Computed values

Crystal  Space group  System  experiment  Method  Remark  Result
TiWB₂  Amm2  -  -  optB86b-vdW  -  density of states within about 0.4 eV of the Fermi level 0.229 states/eV per atom
Mg₄Pd₂Ag₃  P3̄m1  (101̄0) surface plane, 15.6 Å film  -  AM05  doubtful: it includes the strain energy of another functional's geometry  surface energy 1.37 J/m²
SrAgO₂  C2/m  -  -  DD-RSH-CAM  -  computed widest gap near the Fermi level 1.814 eV; computed gap between filled and empty levels 1.814 eV
PtNi₂  I4₁/amd  (001) surface plane, 22.0 Å film  -  MEAM (force field)  -  surface energy 2.15 J/m²
KCN6O2  P-1  -  -  HISS  -  computed band gap 5.04 eV
FrNa2P  Pmmn  -  -  mBEEF  -  mean electron effective mass 0.15 electron masses
Al  -  (001) film, about 12 Å thick, with Cu for the outermost Al  -  PBEsol  -  mean distance to the nearest neighbour 2.601 Å; height between the outermost atoms 8.954 Å; distance from a replaced site to the nearest atom of the rest of the film 2.493 Å
Ru₂IrCo₄  R3m  (112̄0) surface plane, 3.9 Å film  -  vdW-DF-C09  -  computed band gap 0.00 eV
AuAlClBr₃  -  two-dimensional (2D) nanosheet  -  r2SCAN  -  lattice constant a 6.389 Å; lattice constant b 6.971 Å; height between the outermost atoms 3.512 Å
Cd₄GeSiO₈  P2/m  neutral Geᵢ defect, 28-atom cell, from the pure elements  -  r2SCAN  doubtful  formation energy 5.54 eV
ilmenite-type calcium stannate  -  Au_{Sn} defect, 12.5% Au  undoped CaSnO3 (R-3): band gap 4.4 eV (powder, optical absorption)  HSE06  -  computed widest gap near the Fermi level 2.126 eV; computed gap between filled and empty levels 2.126 eV; net spin moment of the cell 1 μB; largest spin moment on one atom 0.369 μB
Y₂O₂BrI  P4mm  neutral V_{Br} defect, 48-atom cell, from the pure elements  -  PET-OMat-S+D3(BJ) (machine-learned potential)  -  formation energy 3.58 eV
Ba2ThS6  P42/nmc  -  band gap 2.46 eV (optical measurement)  HSE06  -  computed smallest direct gap 2.397 eV
Sr₂Ag₃Zn  Fmmm  Na_{Sr} defect (next to 8 Ag and 4 Zn), 1 in 12  -  r2SCAN  -  density of states within about 0.4 eV of the Fermi level 0.465 states/eV per atom
IrO3  R-3c  (11-20) surface, 7.2 Å film  -  HSE06  -  work function 7.08 eV
Zn₆SSe₂Te₃  Pm  -  -  HSE06@PBE  -  computed widest gap near the Fermi level 1.860 eV; computed gap between filled and empty levels 1.860 eV
Ti₃RhCo₂Ir₆  P2/m  -  -  PET-OMat-S (machine-learned potential)  -  transverse speed of sound in a polycrystal 3.064 km/s; elastic Debye temperature 422.0 K
Y2OBr2  C2/m  -  -  MACE-MPA-0 (machine-learned potential)  doubtful: it includes the strain energy of another functional's geometry  formation energy -2.36 eV per atom
MgPbSe₂  R3m  -  -  MACE-MPA-0 (machine-learned potential)  -  shear modulus (Hill average) 23.07 GPa; Young's modulus (Hill average) 59.89 GPa; elastic constant C11 73.71 GPa; elastic constant C12 39.20 GPa; elastic constant C13 29.27 GPa; elastic constant C33 103.8 GPa
ordered PbS₀.₂₅Se₀.₇₅  C2/m  (010) surface plane, 10.7 Å film  -  r2SCAN  -  mean distance to the nearest neighbour 2.852 Å; distance between the film's outermost nuclei 8.618 Å; shortest distance between two atoms 2.595 Å
A-type yttrium oxide  P3̄m1  Nb_{Y} defect, 1 in 18  undoped Y2O3 (Ia-3): band gap 5.5 eV  LDA  -  computed widest gap near the Fermi level 3.182 eV; computed gap between filled and empty levels 0.500 eV
CdZn₅S₂Se₄  P1  In_{Zn} defect (site 5 of 5), 1 in 10  -  r2SCAN  -  substitution energy 1.47 eV
CaAg₂Ga  R3̄m  (101̄0) surface plane, 3.9 Å film  -  LDA  -  density of states within about 0.2 eV of the Fermi level 0.506 states/eV per atom
Ca₂PdIn  P4/mmm  Pb_{In} defect, 1 in 8  -  vdW-DF-cx  -  density of states within about 0.4 eV of the Fermi level 0.519 states/eV per atom